When α-oxygen (O) is calculated with r²SCAN+rVV10, the highest spin moment of any atom is 0.830 μB.
When MgPd₂Ga (space group Fm-3m) is calculated with DFT-HSE06, the calculated energy gap is 0.00 eV.
We ran WC on CoZn (space group Pmmn) (on the lattice of PdZn) and found that its electronic density of states near the Fermi level (within about 0.2 eV) is 0.919 states/eV per atom, its mean carrier speed at the Fermi energy is 2.756 10⁵ m/s, its spin polarization P close to the Fermi level is -59.03 % and its highest spin moment of any atom is 1.577 μB.
We ran DSH on C₂ZnN₂Se₂ (space group C2/m) (0.5 GPa) and found that its calculated lowest direct bandgap is 4.095 eV.
We ran PET-OMat-S (machine-learned potential) on Pb2S3 (space group P21/c) (at 0.5 GPa) and found that its volume is 26.2 A^3/atom.
We ran MACE-MPA-0 (machine-learned potential) on PbMgS2 (space group Pmmn) (remark: without LO-TO splitting) and found that its highest optical phonon frequency at Γ is 372 cm⁻¹.
We ran rVV10 on C2N4O4S3 (space group C2/c) (at 1.5 GPa) and found that its volume is 13.8 A^3/atom. Measurements on C2N4O4S3 (C2/c) at ambient pressure find a volume of 15.61 Å³/atom (293 K, diffraction).
When Fe₈Ag (space group I4/mmm) is calculated with PET-OMat-S (machine-learned potential), the Hill shear modulus is 52.83 GPa, the aggregate Young's modulus Y (VRH) is 140.7 GPa, the c11 is 174.6 GPa, the c12 is 128.7 GPa, the c13 is 118.2 GPa and the c33 is 175.3 GPa.